* RbSr2O6At in R-3: DFT (PBEsol) elastic Debye temperature 281.3 K
* Zn5In2S8 (zinc indium sulfide) in I-4m2: DFT (PBEsol) elastic Debye temperature 305.5 K
* CsZn2BO3Cl2 in R32: DFT (PBEsol) elastic Debye temperature 244.5 K
* Ca4TeSF4 in C2/m: DFT (PBEsol) elastic Debye temperature 349.6 K
* V4CN3 in Pmm2: DFT (PBEsol) elastic Debye temperature 1000 K
* Zr2NbMoN4 (zirconium niobium molybdenum nitride) in Pmm2: DFT (PBEsol) elastic Debye temperature 685.2 K
* Zn2SnTe4 (zinc tin telluride) in I-4: HSE06 hybrid DFT elastic Debye temperature 188.6 K
* NiSnGe (nickel tin germanide) in F-43m: optPBE-vdW elastic Debye temperature 222.6 K
* intermetallic AgNiGaAl in P4mm: DFT (PBEsol) elastic Debye temperature 279.8 K
* Rb2Mg2PSb in P4mm: DFT (PBEsol) elastic Debye temperature 231.2 K
* intermetallic TiNbFe in Imma: DFT (PBEsol) elastic Debye temperature 403.3 K
* InGa2BAs4 in Pm: MACE-MPA-0 (machine-learned potential) elastic Debye temperature 283.6 K
* MgCdZn2O4 (magnesium cadmium zinc oxide) in Pmm2: DFT (PBEsol) elastic Debye temperature 357.3 K
* Ir2GaAl in P4/mmm: BEEF-vdW elastic Debye temperature 277.3 K
* Ga6ScAlO12 (gallium scandium aluminum oxide) in R-3: BEEF-vdW elastic Debye temperature 532.9 K
* titanium trialuminide in Pmmm: r2SCAN meta-GGA elastic Debye temperature 626.4 K [lab value: TiAl3 (I4/mmm): Debye temperature = 681 K (single crystal, 295 K, from elastic constants, ultrasonic velocities)]